DFT results

PBEsol gives Heusler MgNi2Sn an atomic volume of 14.1 A^3/atom. Experiment gives MgNi2Sn (Fm-3m) a volume of 14.17 Å³/atom (diffraction).